Simulation summary

With HISS, we obtain for As1 Bi1 Ca2 Cd1 in Cmc21 a calculated minimum vertical band gap of 1.099 eV.

Calculations on the (100) surface of PbSn2Te3 in Immm (9.0 Å film) with hybrid DFT (HSE06) yield a calculated minimum vertical band gap of 1.053 eV.

With r2SCAN+D3(BJ), we obtain for the zirconium titanium selenide Zr3TiSe8 in R-3m a calculated minimum vertical band gap of 0.231 eV.

Calculations on a two-dimensional crystal of hafnium diselenide in R-3m (number of layers: 4) with HSE06+D3 yield a calculated minimum vertical band gap of 2.235 eV. As measured, bulk HfSe2 (1T, P-3m1) has a smallest direct gap of 2.02 eV (reflectivity).

With DFT (r2SCAN), we obtain for the cesium cadmium thallium chloride CsCdTlCl6 in P312 a calculated minimum vertical band gap of 2.901 eV.

Calculations on the (110) surface of francium selenide Fr2Se3 in Cmc21 (slab thickness = 6.5 Å) with r2SCAN+D3(BJ) yield a calculated minimum vertical band gap of 1.637 eV.

With optB88-vdW, we obtain for a slab cut parallel to the (001) plane of cesium silver chloride CsAgCl2 (around 11 Å in thickness) a calculated minimum vertical band gap of 2.790 eV.

With HISS, we obtain for the (010) surface of Mg2Cd2STe3 in Cm (8.9 Å film) a calculated minimum vertical band gap of 3.115 eV.

With N12-SX, we obtain for Rb2 Se2 Te1(110) surface in Cmc21 (slab thickness = 19.0 Å) a calculated minimum vertical band gap of 1.839 eV.

With BLYP, we obtain for RbAgC2 in P4/mmm a calculated minimum vertical band gap of 2.821 eV.

Calculations on At3 Sb1 in R-3 with rVV10 yield a calculated minimum vertical band gap of 1.374 eV.

With HISS, we obtain for the (100) surface of gallium aluminum antimonide Ga2Al3Sb5 in I-4m2 (slab thickness = 4.3 Å) a calculated minimum vertical band gap of 2.078 eV.

Calculations on lithium aluminate(110) surface in I41/amd (slab thickness = 6.9 Å) with hybrid DFT (HSE06) yield a calculated minimum vertical band gap of 5.045 eV.

With hybrid DFT (HSE06), we obtain for β-potassium borohydride a calculated minimum vertical band gap of 7.431 eV.

With HISS, we obtain for a slab cut parallel to the (110) plane of B4 C1 O4 (approximately 12 Å thick, indexed in the ordered unit cell, with Se on the outermost O sites) a calculated minimum vertical band gap of 3.050 eV.

Calculations on a two-dimensional crystal of yttrium indium iodide YInI6 in C2 (1L nanosheet) with HSE06+D3 yield a calculated minimum vertical band gap of 2.772 eV.

Calculations on As1 Ga4 N2 P1(010) surface in Cm (slab thickness = 7.1 Å) with hybrid DFT (HSE06) yield a calculated minimum vertical band gap of 1.573 eV.

Calculations on the (010) surface of strontium calcium oxide Sr5CaO6 in C2/m (slab thickness = 16.1 Å) with DFT (r2SCAN) yield a calculated minimum vertical band gap of 2.213 eV.

Calculations on the scandium indium zinc selenide ScInZnSe3 in Cmcm with HISS yield a calculated minimum vertical band gap of 2.360 eV.

With HSE12, we obtain for the calcium lead telluride Ca4PbTe5 in I4/mmm a calculated minimum vertical band gap of 1.866 eV.

With HLE17, we obtain for Ag2 B2 S1 Se3(100) surface in C2 (slab thickness = 4.5 Å) a calculated minimum vertical band gap of 1.610 eV.

Calculations on a two-dimensional crystal of orthorhombic germanium monosulfide in Pnma (number of layers: 2) with r2SCAN+rVV10 yield a calculated minimum vertical band gap of 1.605 eV. As measured, bulk GeS (Pnma) has a smallest direct gap of 1.59 eV (single crystal, 295 K, photoreflectance).

Calculations on Cd2 S1 Se1 in I-42d with vdW-DF-cx yield a calculated minimum vertical band gap of 0.864 eV.

With DFT-PBEsol, we obtain for the (11-20) surface of PbSn2Se2Te in P3m1 (4.3 Å film) a calculated minimum vertical band gap of 1.278 eV.